DFT results

Tl$_2$ErBr$_5$ [C2/c] by r2SCAN+rVV10 -> hole mass m$_h$ at 16 degrees from [10$\bar{1}$] 1.5 m₀, hole eff. mass (b direction) 4.0 m₀, hole mass m$_h$ at 17 degrees from [101] 7.7 m₀
calcium orthovanadate (Ca$_3$V$_2$O$_8$) [C2/m] by HSE -> calculated smallest direct band-gap energy E$_g$,dir 5.25 eV, calculated band gap with SOC 5.09 eV; vs experimental value: Ca3V2O8 (R3c): optical gap 3.5 eV (fundamental absorption boundary, optical absorption); Ca3V2O8 (R3c): optical gap 3.55 eV (powder, UV-vis diffuse reflectance onset)
In$_8$SnBi$_2$ [Immm] by r²SCAN -> reflectance at a wavelength of 450 nm 82 %, reflectance at a wavelength of 550 nm 81 %, reflectance at a wavelength of 633 nm 82 %, reflectance at a wavelength of 650 nm 82 %
CaPtO$_3$ [P6$_3$22] by r²SCAN -> average Bader charge of Ca 1.64 e, average Bader charge of Pt 1.48 e, average Bader charge of O -1.04 e
Ta$_4$Mn [I4/m] by r²SCAN -> volume per atom 16.6 Å³/atom
C$_{14}$H$_{16}$CuN$_2$O$_6$ [P$\bar{1}$] by r2SCAN+rVV10 -> saturation magnetization 0.032 T
Sr$_2$MnSi$_2$O$_7$ [P$\bar{4}$2$_1$m] by r2SCAN+U -> 3d orbital population per Mn atom (occupied states) 5.2, band center ε_3d − E$_{VBM}$ of occupied Mn states -1.85 eV, 3p orbital population per Si atom (occupied states) 0.9, band center ε_3p − E$_{VBM}$ of occupied Si states -4.99 eV, 2p orbital population per O atom (occupied states) 5.2, band center ε_2p − E$_{VBM}$ of occupied O states -3.51 eV
Ba$_3$LaAu$_4$ [P4/mmm] by r²SCAN -> volume per atom 30.4 Å³/atom